* AuRbS2 [Cmcm, No. 63]: r2SCAN computed VBM–CBM gap 1.21 eV
* MgTe(010) [Pmmn, No. 59], 7.0 Å slab: PBEsol computed VBM–CBM gap 2.21 eV; vs measured: bulk MgTe (F-43m): band gap 3.5 eV (quoted in the Experimental column of Table 1)
* NiCoW [C2, No. 5]: HSE12s computed VBM–CBM gap 0.00 eV
* MoTa6, (10-11)-oriented film, film thickness ~8 Å, {653}-oriented with respect to the parent cubic axes: HSE06 computed VBM–CBM gap 0.00 eV
* ordered BeGeP0.5SbAs0.5 [P1, No. 1]: HSE06 computed VBM–CBM gap 0.75 eV
* InCaClBr2(100) [Cmcm, No. 63], 8.5 Å slab: HISS computed VBM–CBM gap 3.78 eV
* CuSr2P2O8(001) [C2/m, No. 12], 6.3 Å slab: HISS (remark: not the ground state) computed VBM–CBM gap 4.75 eV
* K2LiScCl6 [I4/m], (100) surface, 10.3 Å film: r2SCAN computed VBM–CBM gap 3.61 eV
* CoNa3O2 [P42/mnm, No. 136]: HISS computed VBM–CBM gap 2.67 eV
* Al2La3Mg(110) [P4/mmm, No. 123], 10.6 Å slab: r2SCAN+SOC computed VBM–CBM gap 0.00 eV
* Ru2USi2 [I4/mmm, No. 139]: r2SCAN (remark: not the ground state) computed VBM–CBM gap 0.00 eV; vs measured: band gap 0 eV (a metal, no gap)
* MoNbN2(11-20) [P63/mmc, No. 194], 4.3 Å slab: r2SCAN computed VBM–CBM gap 0.00 eV
* Cd3STe2(010) [Imm2, No. 44], 13.3 Å slab: HSE06 computed VBM–CBM gap 1.86 eV
* VMoPd4 [P4/mmm]: r2SCAN computed VBM–CBM gap 0.00 eV
* AsO2 [Pnma, No. 62], atomically thin sheet, number of layers: 2: LDA computed VBM–CBM gap 3.32 eV
* BaHfAu2Ga2 [P-6m2], (11-20) surface, 6.7 Å film: HISS+SOC computed VBM–CBM gap 0.00 eV